First-principles data

DFT (r2SCAN) run on tetragonal Cu3Sb (P4/nmm, tetragonal) finished: total magnetic moment per atom = 0.00 μB/atom
DFT (r2SCAN) run on trigonal Ni2Ir11CdSn12Bi2 (P-3m1, trigonal) finished: total magnetic moment per atom = 0.00 μB/atom
r2SCAN+rVV10 run on hexagonal Cs3As(10-10) slab (P6_3cm, hexagonal) finished: γ_surf = 0.27 J/m^2
GW (G0W0@HSE06) run on cubic Fe2TiSi (Fm-3m, cubic), start: HSE06 finished: calculated Eg = 1.20 eV [measured: Fe2TiSi (full Heusler L2_1, Fm-3m): band gap 0.4 eV (film, 300 K, optical absorption)]
hybrid DFT (HSE06) run on MgZn3As4 (P21) finished: calculated Eg = 0.86 eV
DFT (r2SCAN) run on hexagonal NiP (P6_3/mmc, hexagonal) finished: modulus of elasticity in shear = 72 GPa, elastic modulus = 190 GPa
DFT (r2SCAN) run on Hf2Ta2GaC3 (R-3m) finished: bulk modulus B0 = 213 GPa
DFT (r2SCAN) run on BaGa4O7 (C2/c) finished: bulk modulus B0 = 96 GPa
DFT (r2SCAN) run on monoclinic Ni15Zn12Al2As2 (C2/m, monoclinic) finished: calculated Eg = 0.00 eV
DFT (r2SCAN) run on Hf5Ir2Cu3AlSn4 (Imm2), neutral Cu vacancy finished: vacancy-induced Δμ_tot = 0.00 μB
DFT (r2SCAN) run on monoclinic CaScGaSiO6 (P2_1/c, monoclinic) finished: total magnetic moment per atom = 0.00 μB/atom
DFT (r2SCAN) run on tetragonal Sc2Zr2RhIn (P4/mmm, tetragonal) finished: density = 6.58 g/cm³, formation energy ΔEcp relative to the most competing phases = 35 meV per atom, crystal binding energy relative to isolated atoms = 5.08 eV per atom, electronic DOS g(EF) = 0.75 per eV per atom
DFT (r2SCAN) run on ilmenite-type ZnSnO3 finished: calculated minimum direct energy gap = 2.27 eV [measured: optical gap 3.7 eV (at an unstated temperature, by optical absorption)]
DFT (r2SCAN) run on monoclinic Cs2Zn2ZrSe4S (C2/m, monoclinic) finished: E_form = -1.31 eV per atom
r2SCAN+rVV10 run on orthorhombic K2MgNb2O4F6 (Fmm2, orthorhombic) finished: density = 4.10 g/cm³, formation energy ΔEcp relative to the most competing phases = 50 meV per atom, crystal binding energy relative to isolated atoms = 5.52 eV per atom
DFT (r2SCAN) run on CaLaCo2Al4 (P21/m) finished: E_form = -0.37 eV per atom
DFT (r2SCAN) run on triclinic Li7Mg8Zn18Ga7O40 (P1, triclinic) finished: total magnetic moment per atom = 0.00 μB/atom
DFT (r2SCAN) run on tetragonal Rh6Pd2Zn6Te(001) slab (P-4m2, tetragonal) (remark: on (001), next to Pd and Rh) finished: r2SCAN energy of H2 fragments coadsorbed on neighboring sites = -1.04 eV
r2SCAN+rVV10 run on trigonal Tb3Mg2B4 (P-3m1, trigonal) finished: Wulff-averaged surface energy = 1.24 J/m^2, area fraction of the dominant facet family in the Wulff shape = 28 %, flatness of the Wulff polyhedron = 1.42, elongation of the equilibrium morphology = 1, equilibrium morphology sphericity = 0.92, energy of formation of a 5 nm nanocrystal = -0.262 eV per atom
r2SCAN+D4 run on tetragonal Ag5Al3F14 (P4/mnc, tetragonal) finished: average volume per atom = 12.4 Å³/atom
DFT (r2SCAN) run on Sc8Co12ZnSi3 (P-3m1) (remark: the magnetic order is undecided) finished: total magnetic moment per atom = 0.00 μB/atom
r2SCAN+U run on triclinic LiY7Cu15TaO32 (P1, triclinic) finished: modulus of elasticity in shear = 73 GPa, elastic modulus = 192 GPa
DFT (r2SCAN) run on hexagonal ScRe3Al8 (P6/mmm, hexagonal) finished: density = 7.44 g/cm³, formation energy ΔEcp relative to the most competing phases = 247 meV per atom, crystal binding energy relative to isolated atoms = 4.78 eV per atom, electronic DOS g(EF) = 0.38 per eV per atom
hybrid DFT (HSE06) run on Cu7HfGeMo3O20 (P1) (remark: the magnetic order is undecided) finished: largest atom-resolved magnetic moment = 0.76 μB, magnetic polarization J = 0.18 T, energy gain of the FM state over the most stable alternative spin configuration = -0.8 meV per magnetic atom
DFT (r2SCAN) run on tetragonal CaPd2Ga2(102) slab (P4/nmm, tetragonal) finished: γ_surf = 1.10 J/m^2
hybrid DFT (HSE06) run on Mg6SbAsN2 (Fm-3m) finished: calculated minimum direct energy gap = 1.92 eV
DFT-PBEsol run on tetragonal CsSrRu4As4(001) slab (P4/mmm, tetragonal) finished: E_vac − EF = 1.13 eV
DFT (r2SCAN) run on HfSn3O8 (Cmmm) finished: E_form = -2.33 eV per atom
DFT (r2SCAN) run on monoclinic Ni3RhPt2 (P2/m, monoclinic) finished: bulk modulus B0 = 222 GPa
DFT (r2SCAN) run on triclinic CoAlGeO5 (P-1, triclinic) finished: modulus of elasticity in shear = 110 GPa, elastic modulus = 273 GPa
DFT (r2SCAN) run on Hf18C12Te5 (P-31m) finished: density = 11.76 g/cm³, formation energy ΔEcp relative to the most competing phases = 91 meV per atom, crystal binding energy relative to isolated atoms = 7.12 eV per atom, electronic DOS g(EF) = 0.31 per eV per atom
DFT (r2SCAN) run on orthorhombic SrSO4(100) slab (Cmcm, orthorhombic) finished: VBM depth below vacuum = 7.44 eV